GeSi3 in Imm2
functional: SevenNet-0 (machine-learned potential)
cell volume per atom: 21.3 Å^3/atom

elemental sulfur in Pm-3m
functional: PET-OMAD-S (machine-learned potential)
compression modulus: 86 GPa
experiment: S (orthorhombic, Fddd): bulk modulus 7.7 GPa

B<sub>2</sub>PSb in P3m1
functional: HSE06@PBE
calculated energy gap: 0.96 eV

rutile titanium(IV) oxide in P4<sub>2</sub>/mnm, +0.75% biaxial strain in the (100) plane
functional: PBE
cell volume per atom: 10.7 Å^3/atom
experiment: unstrained TiO2 (P42/mnm): volume 10.40 Å³/atom (diffraction)

Al<sub>4</sub>GaP<sub>5</sub> in I-4m2, +1% biaxial strain in the (001) plane, other dimensions held
functional: PBE
avg. NN distance r<sub>NN</sub>: 2.399 angstrom
smallest first-neighbour distance of aluminum: 2.396 angstrom
longest Al bond length in the first coordination shell: 2.400 angstrom

InSc<sub>4</sub>N<sub>5</sub> in R-3m
functional: PBE
cell volume per atom: 11.8 Å^3/atom

Sc2PbZrO6 in Pmn21
functional: RPBE
remark: doubtful: it includes the strain energy of another functional's geometry
E<sub>f</sub>: -2.76 eV per atom

Zr<sub>4</sub>CN<sub>3</sub> in Cmmm
functional: PBE
a: 6.545 angstrom
lattice constant b: 9.249 angstrom
lattice parameter c: 3.272 angstrom
D<sub>calc</sub>: 7.025 g/cm3
avg. NN distance r<sub>NN</sub>: 2.304 angstrom
smallest first-neighbour distance of zirconium: 2.294 angstrom

NiPtGeSi in Pm, +1.2% biaxial strain in the (001) plane
functional: PET-MAD-S 1.6 (machine-learned potential)
E<sub>strain</sub>: 2.869 meV atom⁻¹
mean in-plane stress σ<sub>∥</sub> (positive = tensile): 2.634 GPa

Zr<sub>2</sub>SrBaO<sub>6</sub> in Amm2, -3% biaxial strain in the (010) plane
functional: PBE
a: 8.154 angstrom
lattice constant b: 6.072 angstrom
lattice parameter c: 5.779 angstrom
D<sub>calc</sub>: 5.843 g/cm3
avg. NN distance r<sub>NN</sub>: 2.199 angstrom
smallest first-neighbour distance of oxygen: 2.017 angstrom

YSc2Al2P5 in R3m
functional: MACE-MPA-0 (machine-learned potential)
cell volume per atom: 18.4 Å^3/atom

GaAuLi<sub>2</sub> in F-43m
functional: PBE
density of states N(E) averaged over approximately E<sub>F</sub> ± 0.2 eV: 0.304 states/eV per atom
mean Fermi velocity ⟨v<sub>F</sub>⟩: 10.15 10⁵ m/s

K<sub>2</sub>GeBr<sub>6</sub> in P2<sub>1</sub>/c
functional: PBE+D3(BJ)
cell volume per atom: 30.5 Å^3/atom

GaAl2SbAs2 in I-4m2
functional: PBE
cell volume per atom: 25.8 Å^3/atom

W<sub>4</sub>S<sub>7</sub>Se in P3m1, +2.4% biaxial strain in the (0001) plane, other dimensions held
functional: PBE+D3(BJ)
E<sub>strain</sub>: 17.99 meV atom⁻¹
mean in-plane stress σ<sub>∥</sub> (positive = tensile): 6.460 GPa

MoWTe<sub>4</sub> in P-6m2, +1.6% uniaxial strain along [1-100]
functional: rVV10
cell volume per atom: 26.8 Å^3/atom